Q: What does PBE+D3(BJ) give for 2H-WSSe (-2% isotropic strain within the (0001) plane)?
A: The static permittivity is 13.

Q: What does DFT-PBE give for BaCd₂P₂ (P-3m1) (-0.5% isotropic strain within the (11-20) plane) (remark: doubtful)?
A: The static permittivity is 23.

Q: What does r2SCAN+D3(BJ)-ATM give for 2H-AlP ([1-100] axis strained uniaxially by +3%)?
A: The static permittivity is 10.
In experiments on unstrained AlP (F-43m), the static permittivity is 9.8 (300 K).

Q: What does DFT-PBEsol give for GaAlN2 (P3m1) (+1% biaxial strain in the (0001) plane)?
A: The static permittivity is 10.

Q: What does DFT-PBEsol give for CuP₂ (P2₁/c) (+2.4% uniaxial deformation along [010], cell otherwise fixed) (remark: doubtful)?
A: The static permittivity is 18.

Q: What does DFT-PBEsol give for antifluorite Li2Te (Fm-3m)?
A: The static permittivity is 8.

Q: What does DFT-PBEsol give for CaMg₂Sb₂ (P-3m1) (+1.2% isotropic strain within the (10-10) plane)?
A: The static permittivity is 17.

Q: What does DFT-PBEsol give for SnSi₂C₃ (Imm2) (remark: doubtful)?
A: The static permittivity is 12.

Task: estimate the DFT-r2SCAN result for GaAlP₂ (P3m1).
Answer: static permittivity 10

Q: What does DFT-PBE give for Ca2Ge (Fm-3m) (+4.5% biaxial strain in the (001) plane, other dimensions held) (remark: doubtful)?
A: The static permittivity is 22.

Task: estimate the PW91 result for half-Heusler HfPtGe (F-43m) (remark: doubtful).
Answer: static permittivity 21

Q: What does DFT-PBE give for LuF₃ (P-3m1) (under biaxial strain of +2.4% in the (0001) plane, other dimensions fixed)?
A: The static permittivity is 16.
In the lab, unstrained LuF3 (Pnma) shows a static permittivity of 16.11 (along c, 295 K, polarized infrared reflectance).